First-principles data

Calculations on AuKO6Se [P312, no. 149] with DFT-PBE yield a bulk modulus of 53 GPa. With MACE-MPA-0 (machine-learned potential), we obtain for the Pt-Ni-Cu compound PtNiCu [P3m1, no. 156] a bulk modulus of 187 GPa. With vdW-DF-C09, we obtain for Br3Cl3Ru2 [Amm2, no. 38] a bulk modulus of 30 GPa. Calculations on Sr2TiMnO6 [P4/mmm] with MACE-MPA-0 (machine-learned potential) yield a bulk modulus of 143 GPa. With optB86b-vdW, we obtain for L12 Ni3Fe [Pm-3m] a bulk modulus of 209 GPa. Calculations on the platinum palladium silicide PtPdSi [P-43m, no. 215] with PET-OMat-S (machine-learned potential) yield a bulk modulus of 172 GPa. Calculations on CP2Ta3 [R32, no. 155] with PET-OMat-S (machine-learned potential) yield a bulk modulus of 221 GPa. With PET-MAD-S 1.6+D3(BJ) (machine-learned potential), we obtain for Cd2S3SeZn2 [Pmm2, no. 25] a bulk modulus of 66 GPa. Calculations on the tantalum silicide TaSi2 [I4/mmm, no. 139] with DFT-PBEsol yield a bulk modulus of 192 GPa. When TaSi2 (P6422) is measured, the bulk modulus is 192.5 GPa (295 K, resonant ultrasound spectroscopy). Calculations on the cesium sodium fluoride CsNaF2 [P4/mmm, no. 123] with DFT-PBE yield a bulk modulus of 26 GPa. Calculations on Pd with DFT-PBEsol yield a bulk modulus of 208 GPa. In experiments on it, the bulk modulus is 189 GPa (fcc). Calculations on the scandium gallium nitride Sc5GaN6 [P-6m2, no. 187] with DFT-PBEsol yield a bulk modulus of 171 GPa.